Simulation summary

With PET-MAD-S 1.6+D3(BJ) (machine-learned potential), we obtain for Rb4LiH5 [R-3m] a volume of 21.8 Å³ per atom.
With OFR2, we obtain for the Li-In compound LiIn₃ [I4/mmm, #139] a volume of 22.4 Å³ per atom.
With GGA-PBEsol, we obtain for the magnesium zinc telluride Mg₅ZnTe₆ [P-31m, #162] (-2% uniaxial strain along [0001]) a volume of 25.1 Å³ per atom.
With MACE-MPA-0 (machine-learned potential), we obtain for TiMo3Si2C6 [P3m1] (-0.75% uniaxial strain along [0001]) a volume of 12.0 Å³ per atom.
With BEEF-vdW, we obtain for ZnIn₂GeO₆ [P-3m1, #164] a volume of 13.7 Å³ per atom.
Calculations on HgCd3O4 [Pmmm] with r²SCAN yield a volume of 13.4 Å³ per atom.
With TM, we obtain for the Zr-V-W compound ZrV₄W [F-43m, #216] a volume of 15.1 Å³ per atom.
With PET-MAD-S 1.6 (machine-learned potential), we obtain for Ta₂NbCN₂ [Cm, #8] a volume of 11.0 Å³ per atom.
Calculations on the lutetium copper silver oxide Lu₃Cu₂AgO₆ [C2/m, #12] with r²SCAN yield a volume of 14.9 Å³ per atom.
With PET-OMat-S (machine-learned potential), we obtain for HgIn₄Sb₄Se [R3m, #160] a volume of 35.6 Å³ per atom.
With r²SCAN, we obtain for the magnesium molybdenum phosphide Mg₃MoP₄ [Pmn2₁, #31] (-1% uniaxial strain along [100]) a volume of 23.6 Å³ per atom.
Experimentally, CaF2 (Fm-3m) has a volume of 13.59 Å³/atom (diffraction). With rSCAN, we obtain for CaF2 [Fm-3m] a volume of 13.3 Å³ per atom.
Calculations on the Fe-Co-Ni compound Fe₆Co₃Ni [Amm2, #38] with PET-OMat-S (machine-learned potential) yield a volume of 11.4 Å³ per atom.
Calculations on the cesium sodium magnesium arsenide CsNaMg₂As₂ [P4mm, #99] with optB88-vdW yield a volume of 28.7 Å³ per atom.
Calculations on Ti₃S₂Se₄ [P3m1, #156] with r2SCAN+rVV10 yield a volume of 21.1 Å³ per atom.
Calculations on BaMg4Ga2Al [P4/mmm] with vdW-DF3-opt1 yield a volume of 24.5 Å³ per atom.
With r²SCAN, we obtain for the Ca-Mg-Pb compound CaMgPb [P4/nmm, #129] (at 2 GPa) a volume of 27.0 Å³ per atom.
Calculations on HfZrW2V4Ge4 [I4mm] with HSE yield a volume of 15.3 Å³ per atom.
With PBEsol+D3(BJ), we obtain for chalcopyrite copper gallium ditelluride a volume of 26.6 Å³ per atom.
Calculations on CaPdGeSi₂ [I4mm, #107] with DFT-LDA yield a volume of 17.7 Å³ per atom.
Calculations on C11b Cr₂Al (-0.8% biaxial strain in the (110) plane) with r²SCAN yield a volume of 12.2 Å³ per atom.
Calculations on Cu₂ZnSiSeSTe₂ [Cm, #8] with HSE yield a volume of 23.3 Å³ per atom.
Calculations on the indium gallium antimonide In₂Ga₃Sb₅ [R3m, #160] with PET-OMAD-S (machine-learned potential) yield a volume of 30.9 Å³ per atom.
With r²SCAN, we obtain for BaPbLu4O8 [Amm2] (+3% biaxial strain in the (001) plane) a volume of 15.3 Å³ per atom.
Experimentally, GaP (F-43m) has a volume of 20.24 Å³/atom (diffraction). With MS-B86bl, we obtain for cubic gallium monophosphide a volume of 20.5 Å³ per atom.
When AlF3 (R-3c) is measured, the volume is 10.90 Å³/atom (diffraction). With DFT-LDA, we obtain for aluminium trifluoride [Pm-3m, #221] a volume of 11.3 Å³ per atom.
Calculations on Sn₂ZrTiS₄Se₄ [C2/m, #12] with rVV10 yield a volume of 24.3 Å³ per atom.
Calculations on TiSSe [P-3m1] with vdW-DF3-opt2 yield a volume of 20.2 Å³ per atom.
Calculations on ZrGeS₃Se [Cmc2₁, #36] with rVV10 yield a volume of 23.1 Å³ per atom.
Calculations on the potassium lithium iodide K₂Li₃I₅ [C2/m, #12] with HSE yield a volume of 35.3 Å³ per atom.
Calculations on the Nb-Ru-Ir-Co compound NbRuIrCo [Pmmm, #47] (+0.8% biaxial strain in the (001) plane) with r2SCAN+rVV10 yield a volume of 13.8 Å³ per atom.
With rVV10, we obtain for TeSe₂ [C2/m, #12] a volume of 28.6 Å³ per atom.